DFT results

| crystal | symmetry | case | experimental value | functional | remark | result |
|---|---|---|---|---|---|---|
| potassium scandium indium oxide (K2ScInO4) | P-3m1 | 1/1 superlattice | - | MGGAC | - | hole mass (harmonic mean over directions) 1.289 m_e; median energy of the optical transitions 9.325 eV |
| iron platinum palladium germanide (Fe2PtPdGe2) | P4mm | - | - | rSCAN | - | net moment 0.7 μB per atom |
| Ge2InGaBi2Se2 | P3m1 | 1/1 superlattice | - | MACE-MPA-0+D3(BJ) (machine-learned potential) | - | elastic constant C44 13.69 GPa; Poisson's ratio (Hill average) 0.358 |
| indium aluminum gallium selenide (In2AlGaSe6) | R3m | 1/1 superlattice | - | TASK | - | computed band gap 1.7 eV |
| Mo2W2Ir2PtAg | Pm | 2/2 superlattice | - | SG4 | - | volume 15 Å³ per atom |
| Ba2CrWNi2As4 | C222 | 1/1 superlattice | - | GGA-PBEsol | - | mean distance from W to its 4 nearest neighbours 2.423 Å |
| Fe2Pt3Co | P4/mmm | - | - | r²SCAN | - | volume 14 Å³ per atom |
| magnesium zinc sulfide (MgZnS2) | P3m1 | 1/1 superlattice | - | HSE | - | mean electron mass 0.22 electron masses |
| InAl2GaP2Sb2 | P1 | - | - | EV93 | doubtful | mean electron mass 0.21 electron masses |
| Ti-Co-Ni-Al compound TiCoNiAl2 | Pm | 1/1 superlattice | - | r²SCAN | - | net moment 0.2 μB per atom |
| GeS2 | P4_2/nmc | - | GeS2 (amorphous): refractive index = 2.1635 (at 532 nm) | GW (G₀W₀@HSE06) | - | onset of strong absorption (10 per μm) 5.020 eV; reflectance at 589 nm 16.69 %; refractive index at 589 nm 2.381; extinction coefficient at 589 nm 0.000; refractive index at 193 nm 3.609; extinction coefficient at 193 nm 1.199 |
| Zr-Cu-Au-In compound Zr3CuAuIn | P4/mmm | 1/1 superlattice | - | DFT-LDA | - | density of states within about 0.4 eV of the Fermi level 0.937 states/eV per atom |
| CoNiPdInSb | Pmc2_1 | 2/2 superlattice | - | GGA-PBEsol | - | density of states within about 0.4 eV of the Fermi level 0.756 states/eV per atom; spin polarisation near the Fermi level -7.08 % |
| strontium platinum tin germanide (SrPtSn2Ge) | I4mm | - | - | HSE | - | energy of formation -0.7 eV per atom |
| GeSeS | P-4m2 | 2 + 2 superlattice | - | HSE06+D3(BJ) | - | computed band gap 1.0 eV |
| MnCoFe6Pd2Ni2 | Pm | 1/1 superlattice | - | GGA-PBEsol | doubtful | volume 12 Å³ per atom |
| Y3PAs2 | I4/mmm | - | - | MS1 | - | density of states within about 0.4 eV of the Fermi level 0.089 states/eV per atom |
| Li-Au compound LiAu2 | Fd-3m | - | - | r²SCAN | - | density of states within about 0.4 eV of the Fermi level 0.261 states/eV per atom |
| In8TeSeS2 | Pmm2 | 2/2 superlattice | - | r2SCAN+SOC | doubtful | density of states within about 0.4 eV of the Fermi level 0.253 states/eV per atom |
| InBiV2O8 | P2/c | 2 + 2 superlattice | - | GGA-PBEsol | - | energy of formation -2.0 eV per atom |
| iron aluminum nitride (Fe6Al2N) | P4/mmm | - | - | GGA-PBEsol | - | density 6.964 g/cm³; mean distance to the nearest neighbour 2.146 Å; lattice constant a 3.714 Å; lattice constant c 6.966 Å; mean distance from Al to its 12 nearest neighbours 2.574 Å |
| UCuP2 | P4/nmm | - | UCuP2 (I4/mmm): saturation moment per atom = 0.245 μB (single crystal, magnetisation) | r²SCAN | - | net moment 0.6 μB per atom |
| Y-Lu compound YLu | P-6m2 | 3/3 superlattice | - | r²SCAN | - | volume 31 Å³ per atom |
| BaCuSeF | P4/nmm | - | a = 4.239, c = 9.122 Å | GGA-PBEsol | - | density 6.320 g/cm³; mean distance to the nearest neighbour 2.552 Å; lattice constant a 4.168 Å; lattice constant c 9.040 Å; mean distance from Ba to its 4 nearest neighbours 2.603 Å |
| MnAsTe2 | P-3m1 | 3/3 superlattice | - | GGA-PBEsol | - | density 6.837 g/cm³; mean distance to the nearest neighbour 2.808 Å; lattice constant a 3.953 Å; lattice constant c 20.73 Å; mean distance from As to its 6 nearest neighbours 2.947 Å; mean distance from Mn to its 6 nearest neighbours 2.784 Å |
| Ag-In-Ga compound Ag4InGa | C2/m | 2/2 superlattice | - | HSEsol | - | computed band gap 0.0 eV |
| In2H2SeS | P1 | 1/1 superlattice | - | HSE06+D3 | - | mean distance from S to its 3 nearest neighbours 2.537 Å |
| Ni3Pd3Sn2 | P21/m | 2 + 2 superlattice | - | GGA-PBEsol | - | density of states within about 0.4 eV of the Fermi level 0.687 states/eV per atom |
| Ni-Sn-Al compound Ni2Sn2Al | P-3m1 | - | - | r2SCAN-L | doubtful: it includes the strain energy of another functional's geometry | energy of formation -0.2 eV per atom |
| Nb2NiRu | P4/mmm | 1 + 1 superlattice | - | WC | - | volume 15 Å³ per atom |
| lutetium tantalum sulfide (LuTaS4) | P2/m | - | - | BEEF-vdW | - | volume 24 Å³ per atom |
| cobalt nickel silicide (CoNiSi2) | P2_1/m | 2/2 superlattice | - | PBEsol+SOC | - | net moment 0.1 μB per atom |